First-principles data

At the GGA-PBEsol level, V2WTa2C5 [R-3m, rhombohedral] shows a volume of 10.0 Å³ per atom.
According to GGA-PBEsol, ZnSiPSb [Pmm2, orthorhombic] (remark: doubtful) has a density of states within about 0.2 eV of the Fermi level of 0.157 states/eV per atom.
According to GGA-PBE, CdZnS2 [P-4m2, tetragonal] (biaxial ε∥ = +1%, (110) plane) has a lattice constant a of 3.994 Å, a lattice constant c of 5.803 Å, a density of 4.341 g/cm³, a mean distance to the nearest neighbour of 2.428 Å, a shortest distance from Zn to its first shell of neighbours of 2.385 Å and a longest distance from Zn to its first shell of neighbours of 2.385 Å.
According to r2SCAN meta-GGA, B2 CoFe [Pm-3m, cubic] (remark: doubtful: it includes the strain energy of another functional's geometry) has a formation energy of -0.22 eV per atom.
At the PET-OMat-S (machine-learned potential) level, Mg2AlNbO6 [R3, rhombohedral] (ordered, space group R3, 54% unlike pairs) shows an energy relative to the R3 order with 46% unlike pairs of 10.19 meV/atom.
At the GW (G0W0 from PBEsol) level, Ga2TeSe [R3m] (-3.6% biaxial strain in the (0001) plane) shows a theoretical smallest direct gap of 1.868 eV. As measured, GaTe0.5Se0.5 (alloy, monoclinic, C2/m) has a band gap of 1.8 eV (nanostructure, photoluminescence).
According to GGA-PBE, B2 CsH has a volume of 28.7 Å³ per atom. Measurements on CsH (Fm-3m) find a volume of 32.40 Å³/atom (diffraction).
According to GGA-PBEsol, A15 V3Ge [Pm-3n, cubic] (uniaxial [111] strain of +3%, laterally clamped) has a density of states within about 0.2 eV of the Fermi level of 1.483 states/eV per atom, an energy relative to the unstrained cell of 8.835 meV/atom and a uniaxial stress, positive in tension of 7.409 GPa.
According to PBE+D3(BJ), S [P3121, trigonal] (+2.4% (11-20) biaxial strain, out-of-plane dimension fixed) has an energy relative to the unstrained cell of 6.287 meV/atom and a mean in-plane stress, positive in tension of 1.784 GPa.
According to GGA-PBE, a sheet of CoCrS2Br2 has a net magnetic moment of 0.50 μB per atom.
At the PET-OMat-S (machine-learned potential) level, Co3PtNi3 [R3m] (remark: without LO-TO splitting) shows a highest zone-center phonon frequency of 275 cm⁻¹.
At the GGA-PBE level, TiVSi2 [Pmmm, orthorhombic] shows a volume of 13.8 Å³ per atom.
According to GGA-PBE, BaTl2 [P63/mmc, hexagonal] (biaxial ε∥ = +0.5%, (0001) plane) (remark: doubtful) has a density of states within about 0.2 eV of the Fermi level of 0.179 states/eV per atom.
According to GGA-PBEsol, K2GeF6 [P-3m1, trigonal] (uniaxial strain ∥ [0001]: -1%) (remark: without LO-TO splitting) has a highest zone-center phonon frequency of 583 cm⁻¹. When unstrained K2GeF6 (P-3m1) is measured, the highest zone-centre phonon is 630 cm⁻¹ (powder, Raman).
According to GGA-PBE, FeRhPdAl [Pmmm] (remark: not the ground state) has a density of states within about 0.2 eV of the Fermi level of 0.790 states/eV per atom, a mean Fermi velocity of 3.030 10⁵ m/s, a spin polarisation near the Fermi level of -54.85 % and a largest spin moment on one atom of 2.945 μB.
According to r²SCAN+rVV10, MgHfBi2 [R-3m, rhombohedral] has a theoretical band gap of 0.00 eV.
At the MACE-MPA-0 (machine-learned potential) level, Pb4CGe3 [Amm2] shows a shear modulus (Hill average) of 15.70 GPa and a Young's modulus (Hill average) of 42.03 GPa.
At the GGA-PBEsol level, Sn3Ge2C [Imm2, orthorhombic] shows a formation energy of 0.37 eV per atom.
At the PET-OMat-S (machine-learned potential) level, Sr3MgPtO6 [R-3c, rhombohedral] (uniaxial strain ∥ [1-100]: -1.6%) shows an energy relative to the unstrained cell of 1.683 meV/atom and a uniaxial stress, positive in tension of -2.444 GPa.
According to vdW-DF-C09, SnGeN2 [Ima2, orthorhombic] has a hole mass (harmonic mean over directions) of 0.546 m_e.
According to PET-OMAD-S (machine-learned potential), Zr4Al2CN [P-3m1, trigonal] (biaxial ε∥ = +2.4%, (0001) plane) has a volume of 17.0 Å³ per atom.
At the PET-OMat-S (machine-learned potential) level, Ba2ScTaS6 [R-3, rhombohedral] shows a volume of 24.3 Å³ per atom.
According to PBE0@PBE, SrBPF10 [P-62m] has a theoretical band gap of 10.52 eV.
At the r2SCAN meta-GGA level, MgZnSe2 [P3m1] (+2.25% uniaxial strain along [11-20]) shows a theoretical band gap of 2.14 eV.